Simulation summary

| Formula | Space group | Case | Functional | Remark | Result | lab value |
|---|---|---|---|---|---|---|
| tetragonal Sn2Ba3 | No. 96 | - | r2SCAN | - | volume 40.2 Å³ per atom | - |
| tetragonal AlNi4PSe4 | No. 112 | - | r2SCAN+rVV10 | - | energy of formation -0.29 eV per atom | - |
| trigonal ZrSc3N | No. 156 | - | r2SCAN | the magnetic order is undecided | largest atomic moment 0.38 μB; magnetisation 0.00 T; size of the spin polarisation at Fermi level 0.00 %; lead of parallel spins over the best other order -3 meV per magnetic atom | - |
| orthorhombic NiSr2O3 | No. 71 | - | r2SCAN+U | - | calculated band gap 1.25 eV | - |
| Cu3SiO4 | C2 | - | HSE06 | - | largest atomic moment 0.70 μB; magnetisation 0.00 T; lead of parallel spins over the best other order -2 meV per magnetic atom | - |
| monoclinic Sn3Ba3N4 | No. 4 | - | r2SCAN | - | energy of formation -0.58 eV per atom | - |
| monoclinic Bi3Cr2 | No. 6 | - | r2SCAN+rVV10 | - | volume 26.4 Å³ per atom | - |
| hexagonal VTiTe2 | No. 194 | - | r2SCAN+rVV10 | - | gain of a non-collinear order over the lowest collinear one 0.0 meV per magnetic atom; gain of a non-collinear order with the crystal held 5.5 meV per magnetic atom; gain of a non-coplanar order over the lowest flat or collinear one 0.0 meV per magnetic atom; gain of the lowest order found, collinear or not, over the try's own 0.0 meV per magnetic atom; net moment per magnetic atom with spins free to turn 0.00 μB; magnetisation with spins free to turn 0.00 T | - |
| Fe2SnGe | P-3m1 | - | r2SCAN | - | volume 19.1 Å³ per atom | - |
| orthorhombic CdLiNaGe | No. 62 | - | r2SCAN | - | density 4.24 g/cm³; energy above competing phases 12 meV/atom; cohesive energy 2.16 eV/atom; states at Fermi level 0.07 per eV per atom | - |
| orthorhombic Ca2SrC3O | No. 62 | - | HSE06 | - | calculated least direct gap 1.61 eV | - |
| tetragonal TiO2 | No. 122 | - | r2SCANh | - | volume 15.6 Å³ per atom | TiO2 (P42/mnm): volume = 10.39 Å³/atom (300 K, diffraction) |
| rhombohedral HfMgO3 | No. 148 | - | r2SCAN | - | bulk modulus 161 GPa | - |
| monoclinic Zn2La2BN3 | No. 7 | - | r2SCAN | - | volume 15.2 Å³ per atom | - |
| orthorhombic FeW | No. 65 | - | r2SCAN with spin-orbit coupling, self-consistent | - | self-consistent anisotropy constant K in r2SCAN 5.33 MJ/m³; self-consistent anisotropy energy per magnetic atom in r2SCAN 0.922 meV | - |
| rhombohedral Lu2O3 | No. 167 | spin-paired calculation | r2SCAN+U | - | energy of formation -3.90 eV per atom | Lu2O3 (Ia-3): formation enthalpy = -1877 kJ/mol (powder, 298.15 K, assessed combustion calorimetry) |
| InHfSbS5 | P21/m | - | r2SCAN | - | energy of formation -1.00 eV per atom | - |
| tetragonal MnNb2 (116) surface | No. 139 | spin-paired calculation | r2SCAN | - | surface energy 2.83 J/m² | - |
| Mn2FeS3 | I4/mmm | - | r2SCAN | - | net moment 0.00 μB per atom | - |
| orthorhombic Mo3O5 | No. 58 | spin-paired calculation | r2SCAN | - | volume 12.5 Å³ per atom | - |
| tetragonal KFr2Sb | No. 129 | - | r2SCAN+rVV10 | - | energy of formation -0.53 eV per atom | - |
| Cu2NiIn | R3m | - | r2SCAN | - | density 9.23 g/cm³; energy above competing phases 104 meV/atom; cohesive energy 3.72 eV/atom; states at Fermi level 0.47 per eV per atom | - |
| tetragonal Pd2NiCo | No. 139 | - | r2SCAN | - | largest atomic moment 2.22 μB; magnetisation 0.79 T; size of the spin polarisation at Fermi level 77 %; lead of parallel spins over the best other order 39 meV per magnetic atom | - |
| monoclinic CuO | No. 9 | - | r2SCAN+U | - | bulk modulus 160 GPa | - |
| MnGa2Si3 | C2/m | - | r2SCAN | - | largest atomic moment 2.69 μB; magnetisation 0.00 T; size of the spin polarisation at Fermi level 0.00 %; lead of parallel spins over the best other order -20 meV per magnetic atom | - |
| triclinic Zr3Se5 | No. 2 | spin-paired calculation | r2SCAN+rVV10 | - | density 5.76 g/cm³; cohesive energy 5.53 eV/atom; states at Fermi level 0.291 per eV per atom | - |
| trigonal In2PtGeS5 | No. 145 | - | r2SCAN+rVV10 | - | calculated least direct gap 0.70 eV | - |
| tetragonal Sn2Rh2FeTi2 | No. 115 | - | r2SCAN | - | largest atomic moment 2.61 μB; magnetisation 0.00 T; size of the spin polarisation at Fermi level 0.00 %; lead of parallel spins over the best other order -151 meV per magnetic atom | - |
| monoclinic LiNa5B6O12 | No. 5 | compare: mixture | RPBE against the same mixture relaxed again | - | energy in RPBE above the mixture of its competing phases 146 meV per atom | - |
| orthorhombic TiGa2MgO6 | No. 33 | - | r2SCAN | - | density 4.94 g/cm³; energy above competing phases 33 meV/atom; cohesive energy 5.55 eV/atom | - |
| orthorhombic WMg2Se4 | No. 26 | - | r2SCAN+rVV10 | - | volume 21.8 Å³ per atom | - |
| GaCrVO4 | Imma | - | r2SCAN+U | - | largest atomic moment 2.40 μB; magnetisation 0.00 T; lead of parallel spins over the best other order -163 meV per magnetic atom | - |